DFT results

Compound	Symmetry	System	Theory	Remark	Result	experiment
Li6F5Cl	P2/m	O substituting for F (site 2 of 3), 1 in 10	PBE	-	largest atomic spin magnetic moment 0.563 μB	-
β1-NiZn (110) surface	-	3.8 Å film	r²SCAN	-	work function Φ 4.46 eV	-
Cd3S2Se	P3m1, No. 156	neutral Cd vacancy (V_Cd) (next to 1 S and 3 Se), 24-atom cell, from the pure elements	MACE-MPA-0 (machine-learned potential)	-	E_f 2.62 eV	-
BiTaN2S	P-6m2	-	r²SCAN	-	lattice parameter a 3.587 angstrom; unit cell dimension c 14.02 angstrom	-
SrZn2Sb2	P-3m1	-	AM05	doubtful	density of states N(E) averaged over approximately E_F ± 0.2 eV 0.028 states/eV per atom	-
ordered Sr0.5Ca1.5AsH	Fmmm, No. 69	-	PBEsol	-	calculated density 3.331 g/cm^3; mean nearest-neighbour (NN) spacing 2.539 angstrom; lattice parameter a 7.794 angstrom; unit-cell parameter b 9.497 angstrom; unit cell dimension c 9.690 angstrom; average distance between Sr and its 2 nearest neighbours 2.462 angstrom	-
As2Se3	C2/m, No. 12	isolated sheet, 1 layer	HSE06	-	calculated band-gap energy 1.29 eV	bulk As2Se3 (phase not stated): optical gap 1.78 eV (single crystal, 298 K, photon energy where absorption coefficient is 100 cm-1)
NiCu2	Immm	(100) surface, 5.0 Å film	r²SCAN	-	density of states N(E) averaged over approximately E_F ± 0.2 eV 1.051 states/eV per atom	-
Y2PCl3	P4/mmm, No. 123	S-for-P substitution (S_P), 1 in 4	PBEsol	-	ΔE_sub -2.24 eV	-
InAlAsSb	P2221	(110) surface, 4.4 Å film	PBE	-	mean nearest-neighbour (NN) spacing 2.552 angstrom; slab thickness between the outermost nuclei 3.083 angstrom; shortest interatomic distance 2.425 angstrom	-
AlBP2	P-4m2, No. 115	-	r²SCAN	doubtful	average ε_∞ 8.991; directionally averaged long-wavelength refractive index 2.998	-
MoVS4	P-6m2	neutral V vacancy, 24-atom cell, from the pure elements	SevenNet-l3i5 (machine-learned potential)	doubtful: it includes the strain energy of another functional's geometry	E_f 4.62 eV	-
W3MoS7Se	P3m1	neutral Se vacancy, 48-atom cell, from the pure elements	PET-OMat-S+D3(BJ) (machine-learned potential)	-	E_f 2.85 eV	-
PbZnSeTe	R3m, No. 160	isolated sheet, 2 layers	PBE+D3(BJ)	doubtful	CBM depth below vacuum 4.39 eV	-
CsCl-type SiRu	Pm-3m	neutral C interstitial, 32-atom cell	PBE	doubtful	density of states N(E) averaged over approximately E_F ± 0.4 eV 0.277 states/eV per atom	-
CdTe	-	(110)-oriented film, about 9 Å thick	r²SCAN	-	CBM depth below vacuum 3.62 eV	-
GeSi5	Imm2	(100) surface, 5.8 Å film, hydrogen-capped	HSEsol	-	CBM depth below vacuum 3.13 eV	-
Sb2O5	Cmcm, No. 63	F-for-O substitution (F_O) (site 3 of 3), 1 in 30	r2SCAN+D4	doubtful: it includes the strain energy of another functional's geometry	ΔE_sub 0.18 eV	-
perovskite NaZnF3 (001) surface	-	5.4 Å film	CHGNet 0.3.0+D3(BJ) (machine-learned potential)	-	surface energy 0.60 J/m²	-
SiO2	-	(001) film, about 9 Å thick, with Se for the outermost O	PBE	-	IP 6.45 eV	-
3R-GaSe	-	isolated sheet, 1 layer	HSE06@PBE	-	calculated E_g^dir 2.956 eV	GaSe (R3m): band gap 3.5 eV (film, doped, 1 layer, 77 K, Scanning tunnelling spectroscopy)
K2PdCl6	Fm-3m, No. 225	S-for-Cl substitution (S_Cl), 16.7% S	AM05	-	calculated ε(lowest unoccupied) − ε(highest occupied) 0.000 eV	-
ordered Sn0.25Si0.75	Fmm2, No. 42	-	SCAN	-	calculated maximum gap around the Fermi energy 0.321 eV; calculated ε(lowest unoccupied) − ε(highest occupied) 0.321 eV	-
Ta3AlC2 MAX phase	-	-	PBE	-	density of states N(E) averaged over approximately E_F ± 0.4 eV 0.203 states/eV per atom	-
In4Ga2As5P	Cm, No. 8	-	HSE06	doubtful: it includes the strain energy of another functional's geometry	excess enthalpy over a mechanical mixture of Imm2 In2GaP3 and Imm2 In2GaAs3 5.391 meV/atom	-
AlSb	P3m1, No. 156	neutral Al vacancy (V_Al), under +1% of biaxial strain in the (0001) plane, 36-atom cell	PBE	-	average displacement of first-nearest-neighbor atoms away from the defect site -0.152 angstrom; greatest distance moved by any host atom 0.348 angstrom	-
LiOH	P4/nmm	Pd substituting for Li, under -1% of biaxial strain in the (001) plane, 1 in 8	PBE	-	calculated maximum gap around the Fermi energy 0.831 eV; calculated ε(lowest unoccupied) − ε(highest occupied) 0.286 eV	-
Ga2PSb	P3m1	Si substituting for Ga (next to 3 P and 1 Sb), 1 in 18	BLYP	doubtful: it includes the strain energy of another functional's geometry	ΔE_sub 1.25 eV	-
Ti3CN2 (10-10) surface	P-3m1, No. 164	5.2 Å film	PBE	-	work function Φ 3.81 eV	-
W2CoB2 (100) surface	Immm, No. 71	4.7 Å film	PBEsol	-	surface energy 4.52 J/m²	-
Hf2ReS3Se3	-	isolated sheet	PBEsol	doubtful	density of states N(E) averaged over approximately E_F ± 0.4 eV 0.555 states/eV per atom	-
KAlF4	I-4m2	(100) surface, 18.3 Å film	PBE+D3(BJ)	-	CBM depth below vacuum 2.46 eV	-